Computed values

[Stillinger-Weber (force field)] wurtzite CdSe [P63mc, #186], +2.4% axial strain in the [1-100] direction: volume = 28 Å³/atom; vs experiment: unstrained CdSe (P63mc): volume 28.05 Å³/atom (diffraction)
[r2SCAN+rVV10] titanium tin platinum telluride (TiSn2PtTe8) [Cm, #8]: volume = 29 Å³/atom
[DFT (PBEsol)] Gd3O2F4 [I4/mmm]: volume = 13 Å³/atom
[DFT (PBEsol)] intermetallic V6Cr2Mo3In [Immm, #71], at 12 GPa: volume = 13 Å³/atom
[MEAM (force field)] Mn3Co4 [I4mm]: volume = 11 Å³/atom
[PET-OMat-S (machine-learned potential)] FeNi6Cu [P4/mmm]: volume = 11 Å³/atom
[SOGGA11] titanium niobium carbide (TiNbC) [P3m1, #156], P3m1-ordered, unlike-pair fraction 25%: volume = 14 Å³/atom
[DFT (PBEsol)] Cu2Cd2SSe3 [Cmmm]: volume = 19 Å³/atom
[r2SCAN meta-GGA] copper oxide (CuO) [R3m, #160]: volume = 11 Å³/atom; vs experiment: CuO (C2/c): volume 10.13 Å³/atom (diffraction)
[r2SCAN meta-GGA] Sn3SeTe2 [P-3m1, #164]: volume = 31 Å³/atom
[rev-vdW-DF2] ZrSe2O6 [P-3m1, #164], (0001) plane strained biaxially by +1.5%: volume = 16 Å³/atom
[MACE-MPA-0 (machine-learned potential)] barium strontium manganese oxide (BaSrMnO4) [I4mm, #107]: volume = 15 Å³/atom
[DFT (PBEsol)] vanadium nickel germanide (VNiGe) [P4/nmm, #129]: volume = 13 Å³/atom
[r2SCAN meta-GGA] Co2Ga3 [P-3m1]: volume = 13 Å³/atom
[r2SCAN meta-GGA] zinc cadmium tin oxide (ZnCdSn4O6) [Pm, #6]: volume = 18 Å³/atom
[r2SCAN-L] K4Ta3NbO12 [Im-3m], -1% biaxial strain in the (111) plane: volume = 13 Å³/atom
[r2SCAN meta-GGA] scandium gold arsenide (ScAu4As2) [P42/mnm, #136]: volume = 19 Å³/atom
[DFT (PBEsol)] titanium phosphide (Ti2P) [Pnma, #62]: volume = 14 Å³/atom; vs experiment: Ti2P (P-62m): volume 14.75 Å³/atom (diffraction)
[DFT (PBEsol)] Y4AuAsSe2 [P-1, #2]: volume = 24 Å³/atom
[EAM (force field)] intermetallic ZrPt6Cu [P4/mmm, #123], at 8 GPa: volume = 15 Å³/atom
[MACE-MPA-0 (machine-learned potential)] Cu2CdGeSeS3 [P1, #1], P1-ordered, unlike-pair fraction 50%: volume = 21 Å³/atom
[HSEsol] yttrium aluminum sulfide (Y4AlS3) [I4/mmm, #139]: volume = 22 Å³/atom
[r2SCAN+D3(BJ)] C4H5N3Se5 [P-1, #2]: volume = 16 Å³/atom
[MACE-MPA-0 (machine-learned potential)] Sc3As2Se [C2/c, #15]: volume = 21 Å³/atom
[PET-OMAD-S (machine-learned potential)] Hf2CS MAX phase, (0001) plane strained biaxially by -3%: volume = 14 Å³/atom
[DFT (PBEsol)] intermetallic MgLu3Rh3Zn2 [Amm2, #38]: volume = 18 Å³/atom
[PET-MAD-S 1.6+D3(BJ) (machine-learned potential)] Mg3Al2SiO8 [Cm, #8], (010) plane strained biaxially by +1%: volume = 10 Å³/atom
[HSE06 hybrid DFT] intermetallic U2RuGa8 [P4/mmm, #123], +0.8% axial strain in the [001] direction (remark: not the ground state; doubtful): volume = 19 Å³/atom; vs experiment: unstrained U2RuGa8 (P4/mmm): volume 18.53 Å³/atom (diffraction)
[r2SCAN meta-GGA] intermetallic MgHfPtZn [P-42m, #111]: volume = 17 Å³/atom
[DFT-LDA] Ni5MgAs [P4/mmm]: volume = 12 Å³/atom
[DFT (PBEsol)] intermetallic Fe5Hg [Cmmm, #65]: volume = 13 Å³/atom
[DFT (PBEsol)] PbSnSb2O8 [C2/m, #12]: volume = 14 Å³/atom